Pb2CdSnTe4 [R-3m] by PBEsol (remark: doubtful: the gap is so narrow that the bands may be crossed or inverted) → calculated smallest valence-to-conduction band gap at the same k-point 0.442 eV
TiSi<sub>2</sub>O<sub>6</sub> [C2] by r2SCAN → shortest Si–neighbor distance in the first coordination shell 1.617 Å, longest Si bond length in the first coordination shell 1.623 Å
K<sub>2</sub>PdF<sub>3</sub>Cl [Amm2] by r2SCAN → Voigt–Reuss–Hill shear modulus 12.07 GPa, Young's modulus E in the Hill approximation 31.00 GPa, ν<sub>VRH</sub> 0.284, longitudinal wave velocity of the polycrystalline aggregate 3.459 km/s, polycrystalline transverse sound velocity 1.900 km/s
Ni<sub>3</sub>Pt<sub>2</sub>Ga [Cmmm] by r2SCAN → ΔE<sub>f</sub> -0.3 eV atom⁻¹
Zr<sub>2</sub>AuAl<sub>3</sub> [R-3m] by SOGGA11 → ΔE<sub>f</sub> -0.7 eV atom⁻¹
Co8RuIr [P3m1] by PBEsol → volume per atom 11 Å3/atom
RbKNaAgF<sub>6</sub> [F-43m] by SevenNet-0 (machine-learned potential) → ΔE<sub>f</sub> -2.1 eV atom⁻¹
MnFeCoNi [R3m] by optPBE-vdW → magnetic moment 0.8 Bohr magnetons per atom [observed: MnFeCoNi (fcc, Fm-3m): saturation moment per atom = 0.19 μB (as-cast, not at 0 K)]
ZrSO [Pnma] by r2SCAN+rVV10 → ΔE<sub>f</sub> -2.8 eV atom⁻¹
wurtzite ZnTe [P63mc], -2% uniaxial strain along [11-20] by Stillinger-Weber (force field) → volume per atom 28 Å3/atom [observed: unstrained ZnTe (P63mc): volume = 27.59 Å³/atom (diffraction)]
Zn<sub>3</sub>PdGa<sub>2</sub>Al<sub>3</sub> [P-62m] by r2SCAN → calculated E<sub>gap</sub> 0.0 eV
Ca<sub>2</sub>MgCo<sub>2</sub> [Immm] by PET-OMat-S (machine-learned potential) → ΔE<sub>f</sub> 0.1 eV atom⁻¹
AgCr<sub>4</sub>MnSe<sub>8</sub> [F-43m], -2.4% biaxial strain in the (001) plane by PBEsol → mass density 5.864 g/cm³, average nearest-neighbor distance ⟨d<sub>NN</sub>⟩ 2.455 Å, shortest Ag–neighbor distance in the first coordination shell 2.501 Å, longest Ag bond length in the first coordination shell 2.501 Å, out-of-plane strain ε<sub>⊥</sub> for the (001) orientation 3.127 %
C<sub>18</sub>H<sub>16</sub>N<sub>4</sub>O<sub>2</sub> [P-1], at 4 GPa by DD-RSH-CAM → calculated smallest valence-to-conduction band gap at the same k-point 3.338 eV
monteponite (CdO), +1% biaxial strain in the (001) plane by r2SCAN → mass density 8.103 g/cm³, average nearest-neighbor distance ⟨d<sub>NN</sub>⟩ 2.330 Å, shortest O–neighbor distance in the first coordination shell 2.330 Å, longest O bond length in the first coordination shell 2.377 Å, out-of-plane strain ε<sub>⊥</sub> for the (001) orientation -0.989 % [observed: unstrained CdO (cubic, Fm-3m): density = 8.15 g/cm³ (298 K)]
Au<sub>4</sub>Ga<sub>3</sub>Pb<sub>3</sub> [P3m1] by PET-OMAD-S (machine-learned potential) → volume per atom 23 Å3/atom
SnPb2Si13 [P-42m], +1.2% biaxial strain in the (001) plane by M06-SX → calculated E<sub>gap</sub> 0.2 eV
ZnMnF<sub>6</sub> [P312] by WC → ΔE<sub>f</sub> -2.3 eV atom⁻¹
In<sub>3</sub>Sn<sub>5</sub> [Pmmm] by PBEsol+D3(BJ) (remark: doubtful: it includes the strain energy of another functional's geometry) → ΔE<sub>f</sub> 0.0 eV atom⁻¹
ordered TaW<sub>0.5</sub>Mo<sub>0.5</sub>Se<sub>4</sub> [P-6m2] by rev-vdW-DF2 → ΔE<sub>f</sub> -0.7 eV atom⁻¹
ordered CoPdGe<sub>0.5</sub>Si<sub>0.5</sub> [P4mm] by SevenNet-l3i5 (machine-learned potential) → ΔE<sub>f</sub> -0.2 eV atom⁻¹
GaAl<sub>3</sub>P<sub>3</sub>Bi [R3m] by TPSS (remark: doubtful: the gap is so narrow that the bands may be inverted) → electron effective mass 0.27 m_e
NbMnGa [I4mm] by RPA@PBEsol (remark: doubtful: it includes the strain energy of another functional's geometry) → ΔE<sub>f</sub> -0.2 eV atom⁻¹
V<sub>3</sub>Mo<sub>2</sub>Cr<sub>4</sub> [P-3m1], +1.5% shear strain between [1-100] and [11-20] by vdW-DF2 → N(E) within ~0.2 eV of E<sub>F</sub> 0.603 states/eV per atom